DFT results

InGa3N4 in P3m1 was studied in mBJ, where its directional harmonic mean hole mass ⟨1/m_h*⟩⁻¹ equals 0.697 m₀. Within DFT-PBEsol, rutile IrO2 is found to have a density of states N(E) averaged over approximately E_F ± 0.2 eV of 0.468 states/eV per atom, a G_Hill of 104.7 GPa, a Young's modulus E in the Hill approximation of 281.2 GPa, an elastic stiffness constant C11 of 334.4 GPa, an elastic stiffness constant C12 of 280.6 GPa and an elastic stiffness constant C13 of 217.1 GPa. Al2PAs in P3m1 was studied in PET-OMat-S+D3(BJ) (machine-learned potential), where its elastic stiffness constant C44 equals 34.95 GPa, its Poisson's ratio (Hill) equals 0.276, its empirically predicted hardness H_V equals 6.367 GPa, its longitudinal sound velocity v_l (polycrystalline) equals 6.635 km s⁻¹, its transverse sound velocity v_t of the polycrystalline aggregate equals 3.693 km s⁻¹ and its Debye temperature Θ_D from the average sound velocity equals 440.5 K. ilmenite (TiFeO3) (+1% biaxial strain parallel to (0001)) was studied in PET-OMat-S (machine-learned potential), where its strain energy per atom equals 2.179 meV atom⁻¹ and its average of the two in-plane principal stresses (tension taken as positive) equals 3.178 GPa. the Co-Pt-Ni-Al compound CoPtNi2Al4 in I4/mmm (-1% biaxial strain parallel to (001)) was studied in SevenNet-l3i5 (machine-learned potential), where its strain energy per atom equals 0.517 meV atom⁻¹ and its average of the two in-plane principal stresses (tension taken as positive) equals -0.617 GPa. Experimentally, unstrained WO3 (P21/c) has an electron mass of 0.9 m_e (298 K, approximate value). Within DFT-PBE, tungsten oxide (WO3) in Cmcm (shear strain of +3% between the [001] and [100] directions) is found to have a m_e* of 0.37 m₀. When unstrained CdTe (F-43m) is measured, the highest zone-centre phonon is 141 cm⁻¹ (Raman scattering). Within PET-OMAD-S (machine-learned potential), cadmium telluride (CdTe) (-1% uniaxial strain parallel to [001]) (remark: without LO-TO splitting) is found to have a top zone-centre optical mode of 144 cm⁻¹. GeSiO4 in Pmn21 (shear strain of +1.5% between the [001] and [100] directions) was studied in rigid-ion Morse (force field), where its frequency of the lowest Γ-point optical mode (negative values denote imaginary frequencies) equals 153.7 cm⁻¹. Ga4NPAs2 in Amm2 (50% unlike-species pairs, Imm2 ordering) was studied in GFN1-xTB (tight binding), where its mean atomic volume equals 21 Å³ per atom. Within SevenNet-l3i5 (machine-learned potential), zirconium chromium nitride (ZrCrN2) in P4/mmm is found to have a ΔH_f of -1.0 eV per atom. CrBi2SnO6 in R3 was studied in DFT-PBEsol, where its density of states N(E) averaged over approximately E_F ± 0.2 eV equals 0.236 states/eV per atom, its spin polarization near the Fermi level equals -19.80 % and its largest on-site spin moment equals 2.861 Bohr magnetons. CuCd4As3 in P-6m2 was studied in PBE+D3(BJ) (remark: doubtful: it includes the strain energy of another functional's geometry), where its ΔH_f equals 0.2 eV per atom.